{"formula": "Ge2Si3", "sg": "Cm", "xc": "PBEsol", "density [g/cm³]": 3.628, "mean distance to the nearest neighbour [Å]": 2.372, "lattice constant a [Å]": 20.27, "lattice constant b [Å]": 3.905, "lattice constant c [Å]": 5.518, "β of the conventional cell [°]": 105.8}
{"formula": "Ba2AgSb", "sg": "Fm-3m", "case": "under biaxial strain of +0.5% in the (110) plane", "xc": "PBE", "density [g/cm³]": 5.716, "mean distance to the nearest neighbour [Å]": 3.613, "shortest distance from Sb to its first shell of neighbours [Å]": 3.615, "longest distance from Sb to its first shell of neighbours [Å]": 3.632, "strain normal to the (110) plane [%]": -0.335}
{"formula": "Mg2CrB6", "sg": "P6/mmm", "xc": "PBEsol", "density [g/cm³]": 3.477, "mean distance to the nearest neighbour [Å]": 1.954, "lattice constant a [Å]": 3.003, "lattice constant c [Å]": 10.12, "mean distance from the Cr site to its 12 nearest neighbours [Å]": 2.281}
{"formula": "Y2O2Se", "sg": "P-3m1", "xc": "PBEsol", "density [g/cm³]": 5.686, "mean distance to the nearest neighbour [Å]": 2.399, "lattice constant a [Å]": 3.798, "lattice constant c [Å]": 6.749, "mean distance from the Y site to its 4 nearest neighbours [Å]": 2.264}
{"formula": "In2ClBr", "sg": "P4/mmm", "xc": "PBE", "density [g/cm³]": 4.727, "mean distance to the nearest neighbour [Å]": 3.379, "lattice constant a [Å]": 3.931, "lattice constant c [Å]": 7.843, "mean distance from the In site to its 14 nearest neighbours [Å]": 3.627}
{"formula": "ordered Sn0.375Si0.125Ge0.5", "sg": "P-43m", "case": "under biaxial strain of +2.4% in the (001) plane", "xc": "PBEsol", "density [g/cm³]": 5.151, "mean distance to the nearest neighbour [Å]": 2.540, "shortest distance from Si to its first shell of neighbours [Å]": 2.472, "longest distance from Si to its first shell of neighbours [Å]": 2.472, "strain normal to the (001) plane [%]": -2.175}
{"formula": "BaCaZr2O6", "sg": "Cmmm", "xc": "PBE", "density [g/cm³]": 5.265, "mean distance to the nearest neighbour [Å]": 2.216, "lattice constant a [Å]": 8.203, "lattice constant b [Å]": 8.340, "lattice constant c [Å]": 4.203, "shortest distance from Zr to another atom [Å]": 2.085}
{"formula": "NiZnO4", "sg": "Amm2", "xc": "rev-vdW-DF2", "density [g/cm³]": 5.523, "mean distance to the nearest neighbour [Å]": 1.928, "lattice constant a [Å]": 3.685, "lattice constant b [Å]": 2.953, "lattice constant c [Å]": 10.39, "mean distance from the Zn site to its 6 nearest neighbours [Å]": 2.059}
{"formula": "ordered Na1.5Li1.5P", "sg": "P3m1", "xc": "PBE", "density [g/cm³]": 1.620, "mean distance to the nearest neighbour [Å]": 2.682, "lattice constant a [Å]": 4.673, "lattice constant c [Å]": 8.222, "mean distance from the P site to its 11 nearest neighbours [Å]": 2.890}
{"formula": "Co3Pt2Cu3", "sg": "P4mm", "xc": "PBEsol", "density [g/cm³]": 13.04, "mean distance to the nearest neighbour [Å]": 2.518, "lattice constant a [Å]": 3.645, "lattice constant c [Å]": 7.265, "mean distance from the Cu site to its 12 nearest neighbours [Å]": 2.597}
{"formula": "Rb2PbGeO4", "sg": "C2", "xc": "r2SCAN", "density [g/cm³]": 4.992, "mean distance to the nearest neighbour [Å]": 2.120, "lattice constant a [Å]": 7.590, "lattice constant b [Å]": 9.019, "lattice constant c [Å]": 5.785, "β of the conventional cell [°]": 120.1}
{"formula": "MoNbSe4", "sg": "P-6m2", "xc": "PBE+D3(BJ)", "density [g/cm³]": 6.850, "mean distance to the nearest neighbour [Å]": 2.561, "lattice constant a [Å]": 3.349, "lattice constant c [Å]": 12.59, "mean distance from the Nb site to its 6 nearest neighbours [Å]": 2.580}
{"formula": "HfSi5N8", "sg": "I-4", "xc": "PBEsol", "density [g/cm³]": 4.871, "mean distance to the nearest neighbour [Å]": 1.758, "lattice constant a [Å]": 6.679, "lattice constant c [Å]": 6.587, "mean distance from the Hf site to its 4 nearest neighbours [Å]": 1.988}
{"formula": "vacancy-ordered double perovskite Cs2PtCl6", "xc": "r2SCAN", "density [g/cm³]": 4.075, "mean distance to the nearest neighbour [Å]": 2.632, "lattice constant a [Å]": 10.32, "mean distance from the Cl site to its first shell of neighbours [Å]": 2.340, "measured": "density 4.197 g/cm³, a = 10.19 Å (powder)"}
{"formula": "ordered PbHf0.5Ti0.5O3", "sg": "Pmm2", "xc": "PBEsol", "density [g/cm³]": 9.138, "mean distance to the nearest neighbour [Å]": 2.039, "lattice constant a [Å]": 4.019, "lattice constant b [Å]": 7.937, "lattice constant c [Å]": 4.197, "mean distance from the Hf site to its 6 nearest neighbours [Å]": 2.073}
{"formula": "LaBiAl2O6", "sg": "P4/nbm", "xc": "PBE", "density [g/cm³]": 7.463, "mean distance to the nearest neighbour [Å]": 2.033, "lattice constant a [Å]": 5.376, "lattice constant c [Å]": 7.666}
{"formula": "antiperovskite Sc3SnC", "xc": "PBE", "density [g/cm³]": 4.729, "mean distance to the nearest neighbour [Å]": 2.455, "lattice constant a [Å]": 4.535, "mean distance from the Sn site to its 12 nearest neighbours [Å]": 3.207, "measured": "a = 4.516 Å (cubic antiperovskite)"}
{"formula": "MnCoS", "sg": "F-43m", "xc": "PBEsol", "density [g/cm³]": 6.337, "mean distance to the nearest neighbour [Å]": 2.316, "lattice constant a [Å]": 5.348, "mean distance from the S site to its 4 nearest neighbours [Å]": 2.316}
{"formula": "HfZr2N3", "sg": "P-3m1", "xc": "PBEsol", "density [g/cm³]": 9.577, "mean distance to the nearest neighbour [Å]": 2.262, "lattice constant a [Å]": 3.148, "lattice constant c [Å]": 16.28}
{"formula": "L12 MgAg3", "sg": "Pm-3m", "xc": "r2SCAN", "density [g/cm³]": 8.267, "mean distance to the nearest neighbour [Å]": 2.913, "lattice constant a [Å]": 4.119, "mean distance from the Ag site to its 12 nearest neighbours [Å]": 2.913, "measured": "a = 4.109 Å (diffraction)"}
{"formula": "InAuBr2", "sg": "P3m1", "xc": "PBE+D3(BJ)", "density [g/cm³]": 6.755, "mean distance to the nearest neighbour [Å]": 2.849, "lattice constant a [Å]": 4.025, "lattice constant c [Å]": 16.53, "mean distance from the In site to its 7 nearest neighbours [Å]": 3.325}
{"formula": "ordered Ge0.5Si0.5O2", "sg": "C2", "xc": "PBE", "density [g/cm³]": 2.829, "mean distance to the nearest neighbour [Å]": 1.657, "lattice constant a [Å]": 5.043, "lattice constant b [Å]": 8.997, "lattice constant c [Å]": 8.526, "β of the conventional cell [°]": 91.30}
{"formula": "C15 YIr2", "sg": "Fd-3m", "case": "-1% biaxial strain in the (001) plane", "xc": "PBEsol", "density [g/cm³]": 15.09, "mean distance to the nearest neighbour [Å]": 2.776, "shortest distance from Y to its first shell of neighbours [Å]": 3.081, "longest distance from Y to its first shell of neighbours [Å]": 3.235, "strain normal to the (001) plane [%]": 1.070}
{"formula": "Ru3NiSi4", "sg": "R3", "xc": "PBEsol", "density [g/cm³]": 7.914, "mean distance to the nearest neighbour [Å]": 2.382, "lattice constant a [Å]": 6.505, "lattice constant c [Å]": 8.145, "mean distance from the Ru site to its 13 nearest neighbours [Å]": 2.657}